Formula  Space group  Case  experimental value  Method  Remark  Result
cubic Cs₂CdFe(CN)₆  Fm3̄m, no. 225  n-type conduction  -  r2SCAN + spin-orbit coupling  -  thermoelectric power at 900 K and a carrier density of 1e+18 cm⁻³ -847 μV/K; thermoelectric power at 900 K and a carrier density of 1e+19 cm⁻³ -649 μV/K; thermoelectric power at 900 K and a carrier density of 1e+20 cm⁻³ -451 μV/K; thermoelectric power at 900 K and a carrier density of 1e+21 cm⁻³ -255 μV/K
CeMg2Si2-type BaPd₂As₂  -  -  -  DFT (r2SCAN)  -  mean vibrational wavenumber of the Ba sublattice 79 cm⁻¹; mean vibrational wavenumber of the Pd sublattice 101 cm⁻¹; mean vibrational wavenumber of the As sublattice 148 cm⁻¹
orthorhombic yttrium manganate  -  -  YMnO3 (P63cm): volume 12.49 Å³/atom (diffraction)  r2SCAN+U  -  volume 11.4 A^3/atom
tetragonal Hf₅Te₄  I4/m, no. 87  -  -  DFT (r2SCAN)  -  (s11 + s12) at T = 0 K 8.70 1/TPa; s13(0 K) -4.67 1/TPa; s33(0 K) 13.4 1/TPa
BeBr2  Ibam  -  -  r2SCAN+rVV10 and r2SCAN  -  frequency of the strongest IR mode 427 cm⁻¹; absolute infrared intensity of the most intense band 593 km/mol; total IR intensity 997 km/mol; highest infrared-active longitudinal optical mode frequency 561 cm⁻¹
rhombohedral La₆TeO₁₂  R3̄, no. 148  -  -  DFT (r2SCAN)  -  Fröhlich coupling constant α for electrons 3.05; polaron binding energy E_pol (electron) 197 meV; polaron mass for electrons 2.2 m_0; mean LO phonon frequency ωLO 62 meV
LaZnFeSnO6  Pc  -  -  r2SCAN+U and HSE06  -  stiffness matrix element C44 59.4 GPa; stiffness matrix element C55 79.6 GPa; stiffness matrix element C66 60.5 GPa; stiffness matrix element C15 -5.2 GPa; stiffness matrix element C25 -4.7 GPa; stiffness matrix element C35 6.4 GPa
hexagonal molybdenum(IV) selenide  P6̄m2, no. 187  -  -  r2SCAN and r2SCAN+rVV10  signs depend on the cell's orientation  r22 -0.01 pm/V